the reaction CH3C(CH2)CHC(CH2)(CH3)O* → dmpd* + O* on Ru(10-15) (dmpd: 2,4-dimethylpentadienyl) was studied in rev-vdW-DF2 (remark: this method missed its lab check), where its transition-state energy relative to the adsorbed reactant equals 0.61 eV.
Within HSE06 on r²SCAN geometries, an O atom (bonded to 1 In, 1 Ga and 1 Zn; 3.58 Å from the defect) at an O vacancy (charge +2; the missing O was bonded to 3 In; nearest metals In at 2.5 Å, In at 2.5 Å, In at 2.5 Å, In at 3.3 Å and Zn at 3.4 Å) in a-InGaZnO (In:Ga:Zn = 2:1:2) (remark: such values missed their lab check; a learned potential made the glass; includes a lasting rearrangement of the glass) is found to have a nuclear quadrupole coupling constant C_Q of ¹⁷O of -2.90 MHz.
the dissociation of adsorbed MoCl5 into adsorbed MoCl4 and Cl on Si-precovered Mo(110) (10.7 Si atoms per nm²) (1.12 nm² cell) was studied in harmonic transition-state theory on RPBE//rev-vdW-DF2 (remark: no saddle, as the path falls straight to the products; may be too fast, as any rise to the separated fragments isn't counted), where its log10 of the reactive sticking coefficient at 300 °C equals 0.0.
an As dangling bond (backed by one Al, one Ga and one In) with added Cl near the interface of Al2O3 on As-terminated In0.5Ga0.5As(001) (0.8 Å into the In0.5Ga0.5As from interface 2, the lower As-terminated (001) face of In0.5Ga0.5As against Al2O3) was studied in HISS (remark: one site in one model; the carrier is trapped on other atoms nearby; the site was built around H, so may be tight; a lower structure may be missing; a nearby site is lower; a lower state of another sort isn't counted; not checked against measurements), where its E_bind of Cl (isolated-atom reference, positive = stable against loss of the atom), same charge 0 with and without the atom equals 2.28 eV.
hydroxylated bixbyite In2O3(111), with 3.4 bridging OH per nm², after replacing 2.3 OH per nm² by F (1.78 nm² cell) was studied in r²SCAN+rVV10, where its ΔV_vac relative to the unmodified surface, referenced to the bulk-like potential in the slab interior equals 1.02 eV.
the gas-phase insertion pathway from Zn(CH3)2 + SiF2 to Zn(SiF2CH3)(CH3) was studied in ωB97M-V//ωB97X-D3(BJ), where its 298 K reaction enthalpy equals -155.8 kJ mol⁻¹, its ΔG of reaction at 100 °C and 1 bar equals -100.5 kJ mol⁻¹, its ΔG of reaction at 200 °C and 1 bar equals -85.3 kJ mol⁻¹, its ΔG of reaction at 300 °C and 1 bar equals -70.3 kJ mol⁻¹ and its ΔG of reaction at 400 °C and 1 bar equals -55.4 kJ mol⁻¹.
The etch step *Al + *OH + HF(g) + HF(g) → *Al-F + HF(g) + H2O(g) (HF turning OH into H2O, with a second HF as the proton's relay) on amorphous Al2O3 with a surface OH concentration of 7.2 × 10¹⁴ cm⁻² (1.11 nm² cell) was studied in HSE06-D3(BJ)//r²SCAN+rVV10 (remark: not checked against measurements; one patch of a glass that a learned potential made; other bonds change too; the surface is metastable, as it has a lower form), where its reaction barrier with respect to the adsorbed reactant equals 0.49 eV.
SrBi3 in Pm-3m was studied in r²SCAN (remark: without dispersion, so weakly bound layers or chains may lie too far apart), where its unit-cell parameter a equals 5.053 Å. Measurements on SrBi3 (Pm-3m) find a = 5.043 Å (AuCu3 structure, 300 K, powder XRD).
Within r²SCAN+rVV10, initially clean anatase TiO2(101) after substitution of 3.4 O atoms per nm², each by 2 Br (1.16 nm² cell) (remark: from a provisional projection) is found to have a mean ICOHP for Br-Ti pairs where the added Br binds to 2 Ti of -2.69 eV and an ICOBI_avg (Br–Ti) for added Br with 2 Br–Ti bonds of 0.54.
gaseous CoOCl2 (name: dichlorooxocobalt) was studied in ωB97M-V without VV10//ωB97X-D3(BJ), where its dipole moment μ equals 0.48 D.
Within r²SCAN, a free-standing 0.83 nm diameter [10-10] nanowire of WC in P-6m2 (26 atoms per repeat, as W13C13, 300 K, current along the wire) (remark: not checked against measurements; magnetic here, unlike the bulk, perhaps spuriously; another spin state competes; the k-mesh may miscount a channel) is found to have a ballistic Landauer conductance of 2.27 G₀, a ballistic conductance per unit cross-sectional area of 0.327 ×10¹⁵ S/m², a ballistic conductance per unit area relative to bulk of 1.24, a relative conductivity σ/σ_bulk (constant-τ approximation, same τ for both) of 0.594 and a percentage of ballistic conductance carried by majority-spin electrons of 51 %.
adsorbed cyclo[CH(SiCl)CHCHCHCH] on the Si-terminated Mo3Si(110) surface was studied in rev-vdW-DF2, where its shortest adsorbate-to-substrate Si–Mo bond distance equals 2.43 Å, its minimum Si-Si bond length between adsorbate and surface equals 2.56 Å, its shortest adsorbate-to-substrate C–Mo bond distance equals 2.20 Å, its shortest adsorbate-to-substrate C–Si bond distance equals 1.95 Å, its intra-adsorbate Cl–Si bond length equals 2.10 Å and its intra-adsorbate Si–C bond length equals 1.92 Å.
gaseous MoCp(NH2)⁺ (quartet, cation of: amido(cyclopentadienyl)molybdenum) was studied in B2GP-PLYP-D3(BJ)//ωB97X-D3(BJ) (remark: the doublet is spin-contaminated, so the true gap may differ much), where its relative electronic energy of the doublet state (quartet = 0) equals 0.46 eV.
The reaction Bi (adatom) + Ge (top layer) → Bi (top layer) + Ge (adatom) (an adatom's exchange into the top layer) on clean Si(001)-2×1, with its top layer of Ge (2.36 nm² cell) was studied in transition-state theory on RPBE//r²SCAN+rVV10 (remark: not checked against measurements), where its log10[k(400 °C)/s⁻¹] equals 6.9, its log10[k(600 °C)/s⁻¹] equals 8.2, its log10[k(800 °C)/s⁻¹] equals 9.1 and its log10[k(1000 °C)/s⁻¹] equals 9.7.
Interstitial B in zinc-blende ZnSe in F-43m was studied in DD-RSH-CAM (remark: a lower state may be missing; this method missed its lab check on levels), where its E_ZPL (hole capture, initial charge 0) equals 2.37 eV, its relaxation energy E_rel (hole capture, initial charge 0) equals 1.15 eV, its free-to-bound emission peak (radiative hole capture, initial q = 0) equals 1.22 eV and its PL FWHM (300 K, hole capture, initial charge 0) equals 0.61 eV.
V single atom on freestanding 1H-MoS2 (monolayer) with a 21.8° tilt grain boundary of 5-7 dislocation cores and Mo-Mo bonds was studied in HSE06+rVV10 on r²SCAN+rVV10 geometries (remark: the same calculation in r2SCAN+rVV10 missed its lab check), where its maximum binding energy over all sites, relative to the free atom (positive = bound) equals 4.98 eV, its penetration transition-state energy vs. free atom equals -4.13 eV, its energy change from an adatom on the pristine sheet to the most stable site equals -2.97 eV and its energy relative to an adatom on the pristine sheet at the transition state for passing through equals -2.13 eV.
[Ga(NH3)3(H2O)3]³⁺ in aqueous solution (octahedral, singlet) was studied in B3LYP-D4/C-PCM with no outer waters, where its O–H bond length for the most positively charged H equals 0.974 Å, its zero-point vibrational energy equals 509.9 kJ mol⁻¹ and its CN of Ga equals 6.
Within scalar-relativistic r²SCAN, an isolated pair of neutral B and Mo atoms (lowest electronic state found, classical scattering by the repulsive part of the potential, B striking Mo at rest, by laboratory energy) (remark: not checked against measurements) is found to have a nuclear stopping cross section at 111 eV of 47.5 eV Å², a nuclear stopping cross section at 334 eV of 81.4 eV Å², a nuclear stopping cross section at 1113 eV of 123 eV Å² and a nuclear stopping cross section at 3338 eV of 158 eV Å².
Within scalar-relativistic CCSD(T), an isolated system of one neutral manganese atom and one neutral strontium atom (lowest electronic state found, relative to the separate atoms) (remark: not checked against measurements; less sure, as one determinant describes the pair poorly) is found to have a potential energy of interaction with the atoms 1.8 Å apart of 5.466 eV, a potential energy of interaction with the atoms 2 Å apart of 3.738 eV, a potential energy of interaction with the atoms 2.2 Å apart of 2.953 eV, a potential energy of interaction with the atoms 2.4 Å apart of 2.169 eV and a potential energy of interaction with the atoms 2.6 Å apart of 1.596 eV.
Within scalar-relativistic r²SCAN, an isolated system of one neutral yttrium atom and one neutral bismuth atom (lowest electronic state found, head-on collision, by centre-of-mass energy) (remark: not checked against measurements) is found to have a classical turning point at 300 eV of 0.999 Å, a classical turning point at 1000 eV of 0.742 Å and a classical turning point at 3000 eV of 0.537 Å.
Ti(N(CH3)2)(NH2)* + H* → Ti(NH2)* + HN(CH3)2* on the N/Ti-terminated TiN(100) surface was studied in optB88-vdW//rev-vdW-DF2 (remark: the same calculation in rev-vdW-DF2 missed its lab check; the saddle is only one stage's, and another may be higher; DFT didn't follow the whole path), where its activation energy relative to the separately adsorbed reactants equals 1.79 eV.
Within r²SCAN+rVV10, an isolated Mo adatom on Cu(111) with 25% Pt in the top layer (remark: this method missed its lab check on metal adatoms; the added element's arrangement is assumed) is found to have an atomic adsorption energy with respect to the isolated atom (negative means binding) of -2.690 eV.
Within ωB97M-V//PBE0-D3(BJ), the gas-phase reaction Mo(NtBu)2(NMe2)2 + HF → Mo(NtBu)2F(NMe2) + HNMe2 (remark: not checked against measurements; the reactants first form a complex; the barrier from the reactants' complex may be much higher) is found to have a ΔH^‡ at 298 K for one step, referenced to isolated reactants of -24.6 kJ mol⁻¹, an activation Gibbs energy ΔG‡ at 298 K and 1 bar for a single step, with separated reactants as the zero of energy of 21 kJ mol⁻¹, an activation Gibbs energy ΔG‡ at 500 K and 1 bar for a single step, with separated reactants as the zero of energy of 52 kJ mol⁻¹ and an activation Gibbs energy ΔG‡ at 700 K and 1 bar for a single step, with separated reactants as the zero of energy of 83 kJ mol⁻¹.
W in an interstitial position in molybdenum hemicarbide (Mo2C) in Pbcn, #60 was studied in RPBE on r²SCAN geometries (remark: not checked against measurements; it pushes an atom of Mo off its site), where its impurity formation energy of W with μ_W = E_bulk(W) equals 5.93 eV.